Calculations on Pt3Cu5 (P2/m) with revTPSS yield a calculated E<sub>g</sub> of 0.00 eV.

With PET-OMat-S (machine-learned potential), we obtain for AlGa<sub>2</sub>NSb<sub>2</sub> (No. 156) an enthalpy of formation of 0.08 eV/atom.

With PBE, we obtain for GaInAs<sub>2</sub> (No. 115) (in the unit cell of InGaSb<sub>2</sub>) (remark: without LO-TO splitting) an ω<sub>max</sub>(Γ) of 173 cm^-1.

Calculations on chalcopyrite GaCuSe<sub>2</sub> (under uniaxial strain of +0.5% in the [110] direction) with MACE-MPA-0 (machine-learned potential) yield a strain energy E<sub>s</sub> of 0.124 meV/atom and a σ (uniaxial, tension positive) of 0.349 GPa.

With r²SCAN, we obtain for rock-salt ScN (Fm-3m) a mean atomic volume of 11.5 Å³ per atom. Experimentally, it has a volume of 11.46 Å³/atom (diffraction).

Calculations on a freestanding sheet of Sc<sub>2</sub>SeTe<sub>2</sub> (uniaxial ΔL/L<sub>0</sub> = +1% along the in-plane direction orthogonal to a shortest lattice vector) with PET-MAD-S 1.6 (machine-learned potential) yield a strain energy E<sub>s</sub> of 0.634 meV/atom and a σ<sub>2D</sub> (uniaxial, tensile positive) of 0.710 N/m.

With LDA, we obtain for SnCuAg<sub>2</sub> (No. 25) ((001) plane strained biaxially by -2%) a calculated E<sub>g</sub> of 0.00 eV.

With LDA, we obtain for a freestanding sheet of GaTlS<sub>2</sub> (in-plane ε<sub>xx</sub> = ε<sub>yy</sub> = -1%) a lowest q = 0 optical phonon frequency ν<sub>opt</sub> (minus sign if imaginary) of 46.66 cm^-1.

Calculations on GaIn<sub>3</sub>O<sub>6</sub> (No. 146) (under uniaxial strain of -2.4% in the [0001] direction) with PBE yield a calculated min. direct gap of 1.408 eV.

With WC, we obtain for hexagonal SnTi<sub>3</sub> a calculated E<sub>g</sub> of 0.00 eV.

With r²SCAN, we obtain for TaNbV2N4 (Pmm2) (+1% biaxial strain in the (001) plane) (remark: doubtful) a DOS near E<sub>F</sub> (about ±0.2 eV) of 0.083 states/eV per atom.

Calculations on Bi<sub>3</sub>BePS<sub>4</sub> (No. 215) with revTPSS (remark: doubtful) yield an orientationally averaged effective hole mass (harmonic average) of 0.445 m0.